DFT (r2SCAN) gives hexagonal CaGaAl (P6̄m2) a volume of 23 Å3/atom.

r2SCAN+U predicts that Mg2Mn2CrO8 (C2/m) (remark: the magnetic order is undecided) has a highest magnetic moment on any atom of 2.69 μB, a magnetisation μ0M of 0.66 T and a magnetic energy difference ΔE = E_other − EFM (lowest-energy other order) of 0.0 meV per magnetic atom.

r2SCAN+rVV10 gives tetragonal Cs₃CdBrCl₄ (I4/mcm) a volume of 36 Å3/atom.

DFT (r2SCAN) gives hexagonal YPtSb (P6₃mc) a density of 10.00 g/cm^3, a ΔE vs. competing phases of 113 meV/atom, an atomization energy per atom of 5.36 eV per atom and a DOS at the Fermi level of 0.09 per eV per atom.

Experimentally, Cu2ZnGeSe4 (I-42m) has a volume of 21.73 Å³/atom (diffraction). DFT (r2SCAN) predicts that stannite Cu2ZnGeSe4 (I-42m) has a volume of 22 Å3/atom.

DFT (r2SCAN) gives Ag3NbO4 (P2/c) a magnetic moment per atom of 0.0 μB/atom.

DFT (PBE) gives monoclinic LiLaO₂ (P2₁/c) a volume of 13 Å3/atom.

HSE06+D3 predicts that tetragonal Bi₂ZnTiO₆ (I4mm) has a computed bandgap energy of 2.8 eV.